First-principles data

[PBE+U] EuNdTbO4 (Pnma): lattice parameter a = 10.10 Å, b = 3.521 Å, c-axis lattice parameter = 12.24 Å
[r²SCAN] CdPbSe₂ (R3̄m, rhombohedral), +3% biaxial strain in the (0001) plane: lattice parameter a = 4.311 Å, c-axis lattice parameter = 39.98 Å, density = 7.395 g/cm^3, average distance from each atom to its closest neighbor = 2.970 Å, minimum first-shell distance around Se = 2.902 Å, longest Se–neighbour distance in the first coordination sphere = 3.085 Å
[GGA-PBE] Pd₂KO₃ (R3̄m, rhombohedral), +1% biaxial strain in the (0001) plane: lattice parameter a = 6.291 Å, c-axis lattice parameter = 18.44 Å, density = 4.728 g/cm^3, average distance from each atom to its closest neighbor = 2.168 Å, minimum first-shell distance around K = 2.702 Å, longest K–neighbour distance in the first coordination sphere = 2.837 Å [expt.: unstrained Pd2KO3 (R-3m): a = 6.073, c = 18.777 Å (powder X-ray diffraction)]
[DFT-LDA] SnPbCs₂I₆ (Pmc2₁, orthorhombic): lattice parameter a = 4.654 Å, b = 17.23 Å, c-axis lattice parameter = 10.16 Å, density = 5.513 g/cm^3, average distance from each atom to its closest neighbor = 3.229 Å, minimum first-shell distance around Pb = 3.051 Å
[GGA-PBEsol] Ta2VN3 (P-6): lattice parameter a = 5.085 Å, c-axis lattice parameter = 2.819 Å, density = 11.97 g/cm^3, average distance from each atom to its closest neighbor = 2.046 Å, minimum first-shell distance around Ta = 2.018 Å, longest Ta–neighbour distance in the first coordination sphere = 2.128 Å
[GGA-PBEsol] NiRu₅Ti₄ (P4/mmm, tetragonal), -1.5% biaxial strain in the (110) plane: lattice parameter a = 3.049 Å, c-axis lattice parameter = 14.52 Å, density = 9.296 g/cm^3, average distance from each atom to its closest neighbor = 2.555 Å, minimum first-shell distance around Ru = 2.507 Å, longest Ru–neighbour distance in the first coordination sphere = 3.049 Å
[GGA-PBEsol] NbP (I4₁md, tetragonal): lattice parameter a = 3.319 Å, c-axis lattice parameter = 11.28 Å, density = 6.618 g/cm^3, average distance from each atom to its closest neighbor = 2.518 Å, minimum first-shell distance around P = 2.518 Å, longest P–neighbour distance in the first coordination sphere = 2.524 Å [expt.: a = 3.325, c = 11.38 Å (NbP type, room-temperature phase), density 6.5 g/cm³ (tetragonal, 298 K)]
[GGA-PBE] Co₂VTiSi₂ (P2₁/m, monoclinic): lattice parameter a = 6.027 Å, b = 3.640 Å, c-axis lattice parameter = 6.851 Å, density = 6.029 g/cm^3, average distance from each atom to its closest neighbor = 2.362 Å, ∠(a, c) of the conventional cell = 90.75 °
[GGA-PBEsol] Co₉WTa₂ (R3m, rhombohedral), +1.5% uniaxial strain along [0001]: lattice parameter a = 5.052 Å, c-axis lattice parameter = 18.70 Å, density = 12.97 g/cm^3, average distance from each atom to its closest neighbor = 2.455 Å, minimum first-shell distance around Ta = 2.526 Å, longest Ta–neighbour distance in the first coordination sphere = 2.606 Å
[rev-vdW-DF2] PbO (Pmn2₁, orthorhombic), +0.75% biaxial strain in the (010) plane: lattice parameter a = 3.555 Å, b = 6.029 Å, c-axis lattice parameter = 3.597 Å, density = 9.617 g/cm^3, average distance from each atom to its closest neighbor = 2.249 Å, minimum first-shell distance around O = 2.249 Å [expt.: PbO (phase not stated): density 9.53 g/cm³ (specific gravity; yellow lead oxide, sold as litharge)]
[GGA-PBEsol] TaAs (I4₁md, tetragonal): lattice parameter a = 3.432 Å, c-axis lattice parameter = 11.60 Å, density = 12.44 g/cm^3, average distance from each atom to its closest neighbor = 2.597 Å [expt.: a = 3.435, c = 11.641 Å (body-centred tetragonal NbAs type, literature crystal structure determination)]
[GGA-PBE] Zr₃Te₂S (R32, rhombohedral), -0.8% biaxial strain in the (0001) plane: lattice parameter a = 6.337 Å, c-axis lattice parameter = 11.32 Å, density = 7.099 g/cm^3, average distance from each atom to its closest neighbor = 2.806 Å, minimum first-shell distance around Zr = 2.785 Å, longest Zr–neighbour distance in the first coordination sphere = 2.874 Å
[GGA-PBEsol] VRuNb2O8 (Immm), -1% biaxial strain in the (001) plane (remark: doubtful): lattice parameter a = 5.844 Å, b = 6.570 Å, c-axis lattice parameter = 6.712 Å, density = 6.002 g/cm^3, average distance from each atom to its closest neighbor = 1.955 Å, minimum first-shell distance around Ru = 1.996 Å
[PBE+U] Mn4CrSbO8 (C2): lattice parameter a = 10.85 Å, b = 6.214 Å, c-axis lattice parameter = 6.229 Å, ∠(a, c) of the conventional cell = 123.3 °
[GGA-PBEsol] HfSc₂SrO₆ (R32, rhombohedral), at 12 GPa: lattice parameter a = 5.526 Å, c-axis lattice parameter = 13.15 Å, density = 6.476 g/cm^3, average distance from each atom to its closest neighbor = 2.012 Å, ⟨dNN⟩ (Sc site, 6-fold coordination) = 2.037 Å
[GGA-PBE] 4H-SiC (P63mc): lattice parameter a = 3.094 Å, c-axis lattice parameter = 10.13 Å, density = 3.171 g/cm^3, average distance from each atom to its closest neighbor = 1.894 Å, minimum first-shell distance around C = 1.893 Å, longest C–neighbour distance in the first coordination sphere = 1.905 Å [expt.: a = 3.073, c = 10.115 Å (4H), density 3.21 g/cm³ (4-layer polytype, ceramic, sintered, mixed 4H/6H, powder with 0.6 wt% O)]